Computed values

When BaSrHf2O6 (space group Cmmm) is calculated with HSE06@PBE, the theoretical maximum gap around the Fermi energy is 5.416 eV and the theoretical ε(lowest unoccupied) − ε(highest occupied) is 5.416 eV.

We ran r2SCAN meta-GGA on yttrium niobate (space group P21, no. 4) and found that its theoretical band gap is 3.04 eV. When YNbO4 (monoclinic fergusonite, C2/c) is measured, the band gap is 4.55 eV (powder, UV-vis diffuse reflectance).

When the (100) surface plane of scandium oxide (space group C2/m, no. 12) (22.6 Å film) is calculated with PW91, the theoretical direct band gap is 3.804 eV. Experiment gives bulk Sc2O3 (Ia-3) a band gap of 5.7 eV.

We ran DFT-LDA on columbite-type tin dioxide and found that its theoretical maximum gap around the Fermi energy is 1.252 eV and its theoretical ε(lowest unoccupied) − ε(highest occupied) is 1.252 eV. When SnO2 (Pbcn) is measured, the band gap is 3.74 eV (film, optical transmission).

We ran DFT-LDA on a neutral Li-on-Cd antisite in intermetallic LiAg2Cd (space group Fm-3m, no. 225) (32-atom cell) and found that its N(E) within ~0.4 eV of EF is 0.311 states/eV per atom.

When a neutral single vacancy (site 1 of 2) in Sm-type lithium (48-atom cell, from the pure elements) is calculated with DFT (PBEsol), the E_f is 0.63 eV.

When a neutral Nb vacancy in ZrNbCN (space group P4/mmm) (32-atom cell, from the pure elements) is calculated with SevenNet-0 (machine-learned potential), the E_f is 2.51 eV.

We ran DFT (PBE) on Al3InN2As2 (space group P3m1, no. 156) and found that its V/N is 17.9 Å³ per atom.

When orthorhombic germanium selenide is calculated with DFT-LDA, the V/N is 21.3 Å³ per atom. In experiments on GeSe (Pnma), the volume is 22.91 Å³/atom (diffraction).

We ran BLYP+D3(BJ) on Se substituting for Br in CdI2-type MgBr2 (space group P-3m1) (under -0.5% of biaxial strain in the (0001) plane, 1 in 18) and found that its total spin moment ms of the cell is 1 μB and its maximum local spin moment is 0.706 μB.

We ran DFT-LDA on the (110) surface plane of lanthanum aluminum germanide (space group I41md, no. 109) (6.0 Å film) and found that its N(E) within ~0.2 eV of EF is 0.397 states/eV per atom.

When Zr incorporated on the Nb sublattice in niobium tungsten carbide NbWC (space group P4/nmm, no. 129) (1 in 8) is calculated with DFT (PBEsol), the substitution energy E_sub is -0.77 eV.

We ran r²SCAN+D3(BJ) on N incorporated on the O sublattice in aluminum oxychloride (space group Pmmn, no. 59) (1 in 8) and found that its total spin moment ms of the cell is 0.998 μB and its maximum local spin moment is 0.513 μB.

When intermetallic TaWMo (space group Fmm2, no. 42) is calculated with PET-OMat-S (machine-learned potential), the V/N is 16.6 Å³ per atom.

We ran HSE06 hybrid DFT on the (110) surface of RuGe (space group Pm-3m) (17.0 Å film) and found that its theoretical band gap is 0.00 eV. As measured, bulk RuGe (B20 cubic, P213) has a band gap of 0.15 eV (ceramic, electrical resistivity).

We ran DFT (PBEsol) on Sn incorporated on the As sublattice (site 1 of 2) in Al5P3As2 (space group R3m, no. 160) (1 in 6) (remark: doubtful: it relaxed to a cell whose proportions differ from the given one's by over 8%) and found that its total spin moment ms of the cell is 0.556 μB and its maximum local spin moment is 0.117 μB.

When Nb2CN (space group R-3m, no. 166) is calculated with r2SCAN meta-GGA, the V/N is 11.1 Å³ per atom.

We ran RPBE on the (11-20) surface plane of strontium platinum arsenide SrPtAs (space group P63/mmc, no. 194) (6.3 Å film) and found that its theoretical band gap is 0.00 eV. When bulk SrPtAs (P63/mmc) is measured, the band gap is 0 eV (a metal, no gap).

When a nanosheet of hafnium disulfide is calculated with DFT (PBEsol), the IP is 6.41 eV.

When a neutral Ti-on-Mo antisite in intermetallic TiMo (space group Cmmm, no. 65) (32-atom cell, Ti-rich) is calculated with r2SCAN meta-GGA, the E_f is 0.01 eV.

We ran RPBE on the (010) surface plane of scandium aluminum nitride Sc2AlN3 (space group C2/c, no. 15) (13.9 Å film) and found that its electron affinity is 3.10 eV.

When the (110) surface plane of molybdenum (space group Im-3m, no. 229) (11.2 Å film) is calculated with DFT (PBEsol), the work function Φ is 4.60 eV. When the (110) surface of Mo (Im-3m) is measured, the work function is 4.95 eV ((110) face).

We ran DFT (PBEsol) on a Si substitutional in aluminum (space group I4/mmm, no. 139) (1 in 36) and found that its substitution energy E_sub is 0.28 eV.

We ran DFT (PBEsol) on the (100) surface plane of tungsten molybdenum nitride WMoN2 (space group Imm2, no. 44) (8.6 Å film) and found that its N(E) within ~0.2 eV of EF is 0.593 states/eV per atom.